Calculated properties

Crystal  Space group  System  measured  Method  Remark  Result
2H-ZnS  -  -  volume 19.81 Å³/atom (diffraction)  GGA-PBEsol  -  cell volume per atom 19.2 Å3/atom
monoclinic Al3Zr5HfN3  Cm  -  -  r2SCAN meta-GGA  without LO-TO splitting  top zone-centre optical mode 528 cm⁻¹
PbSi4C5  R3m  -  -  AM05  doubtful: it includes the strain energy of another functional's geometry  formation energy 0.28 eV atom⁻¹
NaCaLuH6  P-6  at 10 GPa  -  HSE06 hybrid DFT  -  lowest optical phonon frequency at Γ (imaginary shown as negative) 86.19 cm⁻¹
HgSnSe  Cmme  -2% biaxial strain in the (001) plane  -  DFT-LDA  -  cell volume per atom 24.0 Å3/atom
monoclinic BiLaRbKSe4  P2/m  -  -  vdW-DF3-opt1  -  formation energy -1.33 eV atom⁻¹
orthorhombic Al3Fe5Mn  Fmm2  -  -  PET-OMat-S (machine-learned potential)  -  formation energy -0.20 eV atom⁻¹
Ag2CdSiSSe3  Cm  -  -  DFT-LDA  -  bulk modulus B0 64 GPa